DFT results

A Cl(S) center in zinc-blende HgS (6.25% Cl substitution) was studied in HSE, where its calculated maximum gap around the Fermi energy equals 0.340 eV and its calculated E_LUMO − E_HOMO equals 0.000 eV. In the lab, HgS (F-43m) shows an optical gap of 0.54 eV (film, absorption edge from transmission and reflection). Within LDA, a Ge(S) center in orthorhombic SnS (Pnma, No. 62) (site fraction 1/16) is found to have a calculated maximum gap around the Fermi energy of 0.322 eV and a calculated E_LUMO − E_HOMO of 0.000 eV. When undoped SnS (Pnma) is measured, the band gap is 1.1 eV.